First-principles data

Experimentally, Ta2O5 (Amm2) has a band gap of 4.0 eV (powder, diffuse reflectance). Experimentally, Ta2O5 (phase not stated) has a band gap of 4.0 eV (approximate). hybrid DFT (HSE06) predicts that ditantalum pentoxide (#12) has a theoretical minimum direct energy gap of 4.50 eV and a theoretical band gap with SOC of 3.73 eV.

HSE06+D3 gives W4(N2)(N3Br)(N3)22 (#1) a theoretical minimum direct energy gap of 2.59 eV and a theoretical density of 2.47 g/cm3.

hybrid DFT (HSE06) predicts that CaCu3O4 (Pm-3n) has a theoretical minimum direct energy gap of 2.77 eV, a theoretical density of 5.69 g/cm3 and a formation energy with respect to competing phases of 7 meV atom⁻¹.

r2SCAN+rVV10 gives Na2AgSb (#63) a theoretical minimum direct energy gap of 0.99 eV.

DFT (r2SCAN) gives Rb3IrO5 (#63) a theoretical minimum direct energy gap of 1.05 eV.

hybrid DFT (HSE06) predicts that AlIrCl6 (#13) has a theoretical minimum direct energy gap of 3.79 eV and a theoretical band gap with SOC of 3.62 eV.

hybrid DFT (HSE06) predicts that AgCuZnSiS4 (P21/c) has a theoretical minimum direct energy gap of 2.91 eV, a theoretical band gap with SOC of 2.90 eV, a theoretical density of 4.09 g/cm3 and a formation energy with respect to competing phases of 28 meV atom⁻¹.

hybrid DFT (HSE06) predicts that Pr4Th6H6Se15 (P63/m) (remark: 4f levels left out) has a theoretical minimum direct energy gap of 1.64 eV.

hybrid DFT (HSE06) predicts that monoclinic barium bismuth oxide (#12) has a theoretical minimum direct energy gap of 1.77 eV and a theoretical band gap with SOC of 0.59 eV.

hybrid DFT (HSE06) gives SrAlGeH (#156) a theoretical minimum direct energy gap of 1.78 eV and a theoretical band gap with SOC of 1.17 eV.

hybrid DFT (HSE06) predicts that Ag2S3 (#15) has a theoretical minimum direct energy gap of 1.88 eV and a theoretical band gap with SOC of 1.46 eV.

hybrid DFT (HSE06) gives KNaGa2O4 (#7) a theoretical minimum direct energy gap of 4.62 eV, a theoretical band gap with SOC of 4.62 eV, a theoretical density of 3.80 g/cm3 and a formation energy with respect to competing phases of 25 meV atom⁻¹.

hybrid DFT (HSE06) gives Hf2(BO4)(AsO4) (#82) a theoretical minimum direct energy gap of 5.22 eV and a theoretical band gap with SOC of 5.13 eV.

hybrid DFT (HSE06) predicts that Mg9Sb2AsN3 (#123) has a theoretical minimum direct energy gap of 1.75 eV.

DFT (r2SCAN) gives lithium aluminium oxide (#227) a theoretical minimum direct energy gap of 7.39 eV.

In the lab, InS (Pnnm) shows a smallest direct gap of 2.44 eV (single crystal, 300 K, optical measurements) and a band gap of 2.07 eV (β, orthorhombic, indirect). hybrid DFT (HSE06) predicts that indium(II) sulfide (#58) has a theoretical minimum direct energy gap of 2.55 eV and a theoretical band gap with SOC of 2.20 eV.

hybrid DFT (HSE06) gives Y7ScO12 (C2/c) a theoretical minimum direct energy gap of 5.54 eV.

hybrid DFT (HSE06) gives delafossite CuRhO2 (#166) a theoretical minimum direct energy gap of 3.01 eV.

hybrid DFT (HSE06) gives SrYScO4 (Pnma) a theoretical minimum direct energy gap of 5.27 eV and a theoretical band gap with SOC of 5.27 eV.

DFT (r2SCAN) predicts that Rb4Hf2B7N7F12 (#1) has a theoretical minimum direct energy gap of 5.29 eV.

hybrid DFT (HSE06) gives Li2CdGeO4 (Pmn21) a theoretical minimum direct energy gap of 4.31 eV.

hybrid DFT (HSE06) predicts that CaTi2O4-type magnesium aluminium oxide has a theoretical minimum direct energy gap of 7.13 eV.

In experiments on BiF5 (tetragonal, I4/m), the density is 5.4 g/cm³. HSE06+D3 gives bismuth(V) fluoride (#36) a theoretical minimum direct energy gap of 3.11 eV, a theoretical band gap with SOC of 3.14 eV, a theoretical density of 5.25 g/cm3 and a formation energy with respect to competing phases of 114 meV atom⁻¹.

hybrid DFT (HSE06) predicts that rubidium pertechnetate (#60) has a theoretical minimum direct energy gap of 4.92 eV.

hybrid DFT (HSE06) gives NaLi2BO3 (#11) a theoretical minimum direct energy gap of 6.59 eV.

hybrid DFT (HSE06) gives Gd2VO2Se2 (R-3m) a theoretical minimum direct energy gap of 2.69 eV and a theoretical band gap with SOC of 2.44 eV.

Experiment gives Cu2SiTe3 (phase not stated) a density of 5.47 g/cm³. hybrid DFT (HSE06) gives Cu2SiTe3 (#44) a theoretical minimum direct energy gap of 0.21 eV, a theoretical band gap with SOC of 0.00 eV, a theoretical density of 5.67 g/cm3 and a formation energy with respect to competing phases of 8 meV atom⁻¹.

HSE06+D3 gives Cs2Li3CuTe3 (#12) a theoretical minimum direct energy gap of 2.04 eV, a theoretical band gap with SOC of 1.82 eV, a theoretical density of 5.01 g/cm3 and a formation energy with respect to competing phases of 51 meV atom⁻¹.

hybrid DFT (HSE06) predicts that Li6O2Te (#55) has a theoretical minimum direct energy gap of 2.87 eV, a theoretical band gap with SOC of 2.82 eV, a theoretical density of 2.85 g/cm3 and a formation energy with respect to competing phases of 65 meV atom⁻¹.

When ZrSiO4 (I41/amd) is measured, the density is 4.68 g/cm³ (zircon, theoretical density). hybrid DFT (HSE06) gives zircon-type ZrSiO4 a theoretical minimum direct energy gap of 6.77 eV, a theoretical density of 4.66 g/cm3 and a formation energy with respect to competing phases of -20 meV atom⁻¹.

hybrid DFT (HSE06) gives Cd4Ta2O9 (P21/c) a theoretical minimum direct energy gap of 3.88 eV and a theoretical band gap with SOC of 3.81 eV.

hybrid DFT (HSE06) predicts that delafossite CuInO2 (R-3m) has a theoretical minimum direct energy gap of 2.65 eV, a theoretical density of 6.37 g/cm3 and a formation energy with respect to competing phases of -9 meV atom⁻¹.